DFT results

* Nb3Se5Cl7 (No. 11): HSEsol calculated least direct gap 2.09 eV [lab value: band gap 1.49 eV (monoclinic, 300 K)]
* orthorhombic ZnGeN2: LAK volume 11.8 Å³ per atom [lab value: volume 11.40 Å³/atom (diffraction)]
* wolframite-type MnMoO4: LDA spin moment of Mn 2.05 μB
* rutile-type MnF2, lattice parameters and atomic positions from r2SCAN+U: B3LYP calculated band gap 4.88 eV [lab value: band gap 9.0 eV (rutile)]